Computed values

DFT-r2SCAN predicts that ScRh<sub>3</sub> (space group Pm-3m, No. 221) has a theoretical density of 9.929 g/cm^3, a mean nearest-neighbour (NN) spacing of 2.755 angstrom, a lattice parameter a of 3.896 angstrom and a Sc-site bond length averaged over the 12 nearest neighbours of 2.755 angstrom. In the lab, it shows a = 3.9 Å (diffraction). optPBE-vdW gives Ge3C (space group P-4m2) a bulk modulus B<sub>0</sub> of 86 GPa. DFT-PBEsol gives ScGaAu<sub>2</sub>O<sub>6</sub> (space group P2/m, No. 10) a bulk modulus B<sub>0</sub> of 160 GPa. PET-MAD-S 1.6 (machine-learned potential) predicts that Hg2Zn3S2Te3 (space group Imm2) (+2% uniaxial strain along [100]) (remark: without LO-TO splitting) has a highest-frequency Γ mode without LO–TO splitting of 267 cm⁻¹. DFT-HSE06 predicts that HfZrN2Se (space group C2/m) has an E<sub>f</sub> of -1.8 eV/atom. DFT-PBEsol predicts that BaCaIr2Ge6 (space group Amm2) has a theoretical density of 8.285 g/cm^3, a mean nearest-neighbour (NN) spacing of 2.598 angstrom, a lattice parameter a of 6.315 angstrom, a b lattice parameter of 6.295 angstrom, a cell length c of 10.06 angstrom and a Ca-site bond length averaged over the 17 nearest neighbours of 3.375 angstrom. SOGGA11 predicts that ordered AgZn<sub>0.5</sub>Cd<sub>0.5</sub> (space group I-4m2, No. 119) (in the unit cell of Ag<sub>2</sub>ZnIn) has a mean density of states in a window of roughly ±0.2 eV centred on E<sub>F</sub> of 0.303 states/eV per atom and a ⟨v<sub>F</sub>⟩ of 12.48 10⁵ m/s. optPBE-vdW predicts that HfPdGeSi (space group Pmn2<sub>1</sub>, No. 31) has a mean density of states in a window of roughly ±0.2 eV centred on E<sub>F</sub> of 0.398 states/eV per atom. DFT-PBEsol gives MgZrRhAl (space group F-43m, No. 216) a bulk modulus B<sub>0</sub> of 133 GPa. DFT-PBEsol gives HfNbVN<sub>3</sub> (space group P312, No. 149) (remark: without LO-TO splitting) a highest-frequency Γ mode without LO–TO splitting of 628 cm⁻¹. BLYP predicts that MgAu3B (space group Pm-3m) has a mean density of states in a window of roughly ±0.2 eV centred on E<sub>F</sub> of 0.293 states/eV per atom. DFT-r2SCAN gives Ba<sub>3</sub>Hf<sub>2</sub>TiO<sub>9</sub> (space group P-3m1, No. 164) (remark: doubtful) a hole eff. mass (directional harmonic avg.) of 1.266 m_e. DFT-r2SCAN gives V<sub>4</sub>CN<sub>3</sub> (space group Cmm2, No. 35) a mean density of states in a window of roughly ±0.2 eV centred on E<sub>F</sub> of 0.570 states/eV per atom. DFT-HSE06 predicts that NiSbAs (space group P2<sub>1</sub>/c, No. 14) (in the unit cell of IrSbAs) has a computed band gap of 0.0 eV. MS2 gives MgBeCu<sub>2</sub>F<sub>8</sub> (space group P-1, No. 2) (remark: doubtful: it includes the strain energy of another functional's geometry) a formation energy referenced to the P21/c phases of MgCuF<sub>4</sub> and BeCuF<sub>4</sub> of 8.641 meV per atom. DFT-PBEsol predicts that aluminum nitride (space group R3m, No. 160) (-0.8% [0001] uniaxial strain) has a lowest Γ-point phonon frequency excluding acoustic modes (imaginary reported as negative) of 137.6 cm⁻¹, a lattice thermal conductivity at 300 K, averaged over x, y and z of 209.1 W/m·K, a phonon thermal conductivity perpendicular to the c-axis at 300 K of 230.8 W/m·K and a Tr(κ<sub>L</sub>)/3 at 300 K with zero isotopic mass variance of 209.3 W/m·K. When unstrained AlN (P63mc) is measured, the thermal conductivity is 180 W/(m K) (substrate ceramic). When unstrained AlN (wurtzite, P63mc) is measured, the thermal conductivity is 2.85 W/(cm K), or 285 W/(m K) (300 K, highest measured value).